DFT results

compound & space group & case & method & remark & result & experiment \\
\hline
MnNi2TiO6 & R3 & - & PBE & - & computed widest gap in the density of states around EF 0.889 eV; computed HOMO-LUMO gap 0.889 eV & - \\
WMoS4 & P-6m2 & neutral interstitial Cu, supercell of 24 atoms & MS2 & - & computed widest gap in the density of states around EF 0.735 eV; computed HOMO-LUMO gap 0.000 eV & undoped WMoS4 (alloy, P63/mmc): band gap 1.4 eV (photoluminescence at ambient conditions) \\
Al5P3As2 & R3m & - & HSE06 & - & computed widest gap in the density of states around EF 2.058 eV; computed HOMO-LUMO gap 2.058 eV & - \\
InPS4 & I-4 & - & HSE06@PBE & - & computed widest gap in the density of states around EF 3.334 eV; computed HOMO-LUMO gap 3.334 eV & band gap 3.44 eV \\
MgZn2O3 & Cmc21 & N on the O site (next to 2 Mg and 2 Zn), doped with 5.56% nitrogen & HSE06@PBE & doubtful & computed widest gap in the density of states around EF 1.414 eV & MgZn2O3 (alloy, P63mc): band gap 3.99 eV (film, optical transmission) \\
Ba2ZrTiO6 & P4mm & - & PBE0 & - & computed widest gap in the density of states around EF 4.614 eV; computed HOMO-LUMO gap 4.614 eV & Ba2ZrTiO6 (alloy, Pm-3m): band gap 3.3 eV (diffuse reflectance) \\
Hg3Te2Br2 & I213 & Sb substituting for Te, 1 in 8 & HSE06@PBE & doubtful & computed widest gap in the density of states around EF 0.876 eV; M_tot per cell 1 Bohr magnetons & undoped Hg3Te2Br2 (cubic, I213): band gap 2.7 eV \\
moly disulfide & - & ultrathin sheet, in-plane strain εxx = εyy = +1.5% & PBE & - & computed widest gap in the density of states around EF 1.580 eV; computed HOMO-LUMO gap 1.580 eV & - \\